Simulation summary

## Sc5Ge3 in P63/mcm, hexagonal, hafnium replacing scandium (8-fold site), 1 out of 20
OFR2 results
remark: doubtful: it includes the strain energy of another functional's geometry
substitution energy: 0.5 eV

## (010) Ni3Cu surface in C2/m, monoclinic, 4.9-Å-thick slab
DFT (r2SCAN) results
calculated band gap: 0.0 eV

## Mg14ZnSi in P-6m2, hexagonal, neutral magnesium monovacancy (next to 10 Mg and 2 Zn), 32-atom host supercell
DFT-PBEsol results
density of states within about 0.4 eV of the Fermi level: 0.403 states/eV per atom

## Ga4Al2PSb4As in P1, triclinic
HSE12s results
remark: doubtful: it includes the strain energy of another functional's geometry
energy of mixing from Ga4Al2PAs5 and Ga4Al2PSb5 in the R3 structure: 3.855 meV/atom

## BaNi2Ga2 in I4/mmm, tetragonal
hybrid DFT (HSE06) results
calculated band gap: 0.0 eV

## V2MoFe in Pmma, orthorhombic
DFT (r2SCAN) results
remark: doubtful
longitudinal speed of sound in a polycrystal: 6.015 km/s
transverse speed of sound in a polycrystal: 3.280 km/s
elastic Debye temperature: 458.0 K

## Ga6P5Sb in P3m1, Sn substituting for Ga (site 2 of 6), 1 in 24
hybrid DFT (HSE06) results
remark: doubtful
net spin moment of the cell: 0.000 μB
largest spin moment on one atom: 0.000 μB

## (001) K2MgH4 surface in I4/mmm, tetragonal, 6.7-Å-thick slab
DFT (r2SCAN) results
electron affinity: 0.3 eV

## (010) Hf2Ta3Si4 surface in P21/c, monoclinic, 10.2-Å-thick slab
v2-sregTM results
remark: doubtful: the average over energy may be far from the value at the Fermi level itself, and can even change the other way
density of states within about 0.2 eV of the Fermi level: 0.480 states/eV per atom

## (100) Ba2ThS6 surface in P42/nmc, tetragonal, 8.2-Å-thick slab
hybrid DFT (HSE06) results
calculated smallest direct gap: 1.831 eV
measured: bulk Ba2ThS6 (P42/nmc): band gap = 2.46 eV (optical measurement)

## CaB2SiO6 in R-3, rhombohedral, gallium replacing boron, x_Ga = 25%
SCAN+rVV10 results
calculated widest gap near the Fermi level: 4.833 eV
calculated gap between filled and empty levels: 4.833 eV

## Au4Cu3Ga in Fmmm, orthorhombic
SevenNet-l3i5 (machine-learned potential) results
remark: doubtful: it relaxed to a cell whose proportions differ from the given one's by over 8%
volume: 15 Å³/atom